At the r2SCAN+rVV10 level, Y2SiIBr (space group P3m1) shows a volume of 30.5 Å^3/atom.
At the r²SCAN level, CsMgCd (space group P-43m) shows a net magnetic moment μ of 0.00 Bohr magnetons per atom.
According to r²SCAN, UOs2B2 (space group I4/mmm) has a formation energy per atom of -0.34 eV atom⁻¹.
At the r²SCAN level, LiCaSb (space group P63/mmc) shows a ρ of 3.77 g/cc, a decomposition energy (negative if stable) of 28 meV per atom and a cohesion energy of 3.15 eV atom⁻¹.
Measurements on CdSO4 (Pmn21) find a volume of 12.12 Å³/atom (diffraction). At the r2SCANh level, anhydrous cadmium sulfate (space group Cmcm) shows a volume of 13.1 Å^3/atom.
In experiments on AgGaTe2 (I-42d), the volume is 29.51 Å³/atom (diffraction). According to HSE, silver gallium ditelluride (space group I-42d) has a volume of 30.9 Å^3/atom.
At the r2SCAN+rVV10 level, CuFeSiO4 (space group I-4) shows a maximum atomic magnetic moment μ_max of 3.64 μ_B, a magnetization of 0.69 T and an energy change from FM to the most stable non-FM ordering of 8.3 meV per magnetic atom.
According to r²SCAN, RbLiBa2SCl4 (space group I4/mcm) has a calculated minimum vertical gap between the valence and conduction bands of 3.29 eV.